* hexagonal Cu₂Si [P6̄2m, hexagonal]: r²SCAN bulk modulus 151 GPa
* CuC6N4H6 [P21/c]: r2SCAN+rVV10 bulk modulus 19 GPa
* hexagonal Bi₂MnY₆ [P6̄2m, hexagonal]: r²SCAN bulk modulus 55 GPa
* trigonal MoHf₂C₃ [P3̄m1, trigonal]: r²SCAN bulk modulus 280 GPa
* cubic AlCo₆Sc₁₂ [Im3̄, cubic]: r²SCAN bulk modulus 75 GPa
* Sc5BSe4 [C2/m]: r²SCAN bulk modulus 85 GPa
* orthorhombic K₂AsH [Cmcm, orthorhombic]: r²SCAN bulk modulus 14 GPa
* monoclinic Ga₃MgSr₂ [Cm, monoclinic]: r²SCAN bulk modulus 41 GPa
* Y2Fe14Ga3C2 [C2/m]: r²SCAN bulk modulus 136 GPa
* Ga3AsTe3 [Cm]: r2SCAN+rVV10 bulk modulus 43 GPa
* manganese titanate-I: r²SCAN bulk modulus 178 GPa [lab value: bulk modulus 170 GPa]
* tetragonal BeMgSe₂ [I4̄2d, tetragonal]: r2SCAN+rVV10 bulk modulus 64 GPa
* rhombohedral In₃Mg₂Na₃ [R3̄m, rhombohedral]: r2SCAN+rVV10 bulk modulus 30 GPa
* LaPd6Sb4 [P-6m2]: r²SCAN bulk modulus 120 GPa
* monoclinic W₂As₃ [C2/m, monoclinic]: r²SCAN bulk modulus 144 GPa
* cubic GaGd₃O [Pm3̄m, cubic]: r²SCAN bulk modulus 85 GPa
* tetragonal BeCoTa₄ [I422, tetragonal]: r²SCAN bulk modulus 216 GPa
* SmMo6S8 [R-3]: r²SCAN bulk modulus 94 GPa
* trigonal Bi₂Mn₂Ca [P3̄m1, trigonal]: r²SCAN bulk modulus 42 GPa [lab value: bulk modulus 38.6 GPa (trigonal La2O3-type, single crystal, 296 K, single-crystal XRD compression curve)]
* cubic ordered Mg₀.₂₅Zn₀.₇₅S [P4̄3m, cubic]: r2SCAN+rVV10 bulk modulus 75 GPa
* triclinic LaSeS₅ [P1, triclinic]: r2SCAN+rVV10 bulk modulus 20 GPa
* rhombohedral AlLu₃O₆ [R3̄, rhombohedral]: r²SCAN bulk modulus 177 GPa
* Pd5BiSe [P4/mmm]: r²SCAN bulk modulus 133 GPa
* monoclinic V₁₂MgSr₃O₃₂ [C2/m, monoclinic]: r2SCAN+U bulk modulus 66 GPa